Computed values

Formula, Space group, System, Functional, Remark, Result, expt.
Ca2SSe, R-3m, +0.75% uniaxial strain along [0001], r²SCAN, -, lattice parameter along the a axis 4.108 Å; lattice parameter c 20.34 Å; mass density 3.204 g cm⁻³; average nearest-neighbour interatomic distance 2.898 Å; d_min(Ca–first shell) 2.881 Å; distance from calcium to the furthest atom in its first coordination sphere 2.950 Å, -
NbYSe4, C2/c, +1% biaxial strain in the (010) plane, HSE, -, calculated bandgap 0.39 eV, -
CdHg4Te5, I-4, -, HSE, -, calculated bandgap 0.22 eV, "Hg0.8Cd0.2Te (alloy, F-43m): band gap = 0.16 eV (298 K, optical absorption)"
V2CoS6, C2/m, -, HISS, -, calculated bandgap 0.00 eV, -
NiTiZr2, P4/mmm, -, HSE, doubtful: it includes the strain energy of another functional's geometry, formation energy from the elements -0.13 eV atom⁻¹, -
Au4NaKRb2Se2S2, Imm2, -, r²SCAN, -, mean atomic volume 29.7 Å3/atom, -
Al4Ru5Nb, P4/mmm, -, GGA-PBEsol, without LO-TO splitting, ω_max(Γ) 356 cm^-1, -
KCs3Se2, P-4m2, -, r²SCAN, -, direction-averaged hole mass mh (harmonic mean) 2.108 m₀, -
RhAgS2, R-3m, on the lattice of AuRhS2, r2SCAN+D3(BJ)-ATM+SOC, -, calculated direct band gap 1.311 eV, -
AgRu, P3m1, -, LDA, doubtful: it includes the strain energy of another functional's geometry, formation energy from the elements 0.37 eV atom⁻¹, -
Cd2Rh, P4/mmm, -, AM05, -, formation energy from the elements -0.08 eV atom⁻¹, -
Ga4TeSe2S, Pm, -, MACE-MPA-0+D3(BJ) (machine-learned potential), -, incompressibility 31 GPa, -
Pd2Ca2Si, Immm, on the lattice of La2Pd2Si, r2SCAN+SOC, doubtful, density of electronic states g(E) within roughly 0.2 eV on either side of the Fermi level 0.510 states/eV per atom, -
SnSi3C6, Cm, at 10 GPa, HSE, -, mean atomic volume 9.8 Å3/atom, -
CaSrTe2, R-3m, -, r²SCAN, -, mean atomic volume 35.1 Å3/atom, -
AlNaSe2, C2/c, "+1.6% biaxial strain in the (001) plane, other dimensions held", LDA, doubtful: it relaxed to a cell whose proportions differ from the given one's by over 8%, E_strained − E_unstrained 1.932 meV atom⁻¹; direction-averaged in-plane stress σip (positive for tension) 0.767 GPa, -
ZnMg6O7, I4/mmm, +1.6% biaxial strain in the (110) plane, PET-OMAD-S (machine-learned potential), -, average lattice thermal conductivity at 300 K 14.96 W/(m·K); lattice thermal conductivity κ⊥ (normal to c) at 300 K 18.08 W/(m·K); mean κ_lat of the monoisotopic crystal at T = 300 K 15.61 W/(m·K), -
SnLu2MgO6, R-3, on the lattice of MgLa2SnO6, GGA-PBEsol, -, minimum optical phonon frequency ω_min at the Γ point (imaginary modes negative) 115.0 cm^-1; average electronic part of the relative permittivity 4.157; polarization-averaged long-wavelength refractive index 2.039; optical birefringence (extraordinary minus ordinary) -0.034, -
B27 titanium monosilicide, -, -, LAK, -, density of electronic states g(E) within roughly 0.2 eV on either side of the Fermi level 0.269 states/eV per atom, -
CdBeSeTe, Pmm2, +1.5% biaxial strain in the (100) plane, HISS, without LO-TO splitting, ω_max(Γ) 469 cm^-1, -
AlLuLa2O6, R-3, -, GGA-PBEsol, -, static dielectric constant κ 33.5, -
PbMnY, P63/mmc, on the lattice of ScMnPb, MS-PBEl, -, density of electronic states g(E) within roughly 0.2 eV on either side of the Fermi level 0.817 states/eV per atom; spin polarization near EF -50.52 %; largest single-site spin moment (m_max) 3.666 μB, -
ZnN, F-43m, -, r²SCAN, -, mean atomic volume 11.6 Å3/atom, -
TaCoIrAl, Pmmm, -, WC, -, total magnetic moment per atom 0.13 μB per atom, -
Ru2Ta, Cmmm, -, GGA-PBEsol, -, incompressibility 288 GPa, -
TiHf2S2Se4, P3m1, "-4.5% biaxial strain in the (0001) plane, other dimensions held", r2SCAN+D3(BJ), -, average nearest-neighbour interatomic distance 2.549 Å; d_min(S–first shell) 2.506 Å; distance from sulfur to the furthest atom in its first coordination sphere 2.507 Å, -
Al4CdSb4S, R3m, -, HISS, -, mean atomic volume 28.3 Å3/atom, -
PtS, P42/mmc, -2.4% biaxial strain in the (110) plane, GFN1-xTB (tight binding), doubtful: it relaxed to a cell whose proportions differ from the given one's by over 8%, mean atomic volume 18.6 Å3/atom, unstrained PtS (P42/mmc): volume = 18.36 Å³/atom (diffraction)
wolframite-type MgMoO4, P2/c, at 4 GPa, r²SCAN, -, distance from molybdenum to the furthest atom in its first coordination sphere 1.875 Å; dilatation ΔV/V -2.614 %, -
barium pernitride (BaN2), C2/c, -, r²SCAN, -, mean atomic volume 18.4 Å3/atom, "volume = 18.37 Å³/atom (295 K, diffraction)"
Al2In2PAs3, R3m, -, PET-OMat-S+D3(BJ) (machine-learned potential), without LO-TO splitting, ω_max(Γ) 368 cm^-1, -
Zn5SeTe4, Imm2, -, GGA-PBEsol, -, calculated direct band gap 1.033 eV, -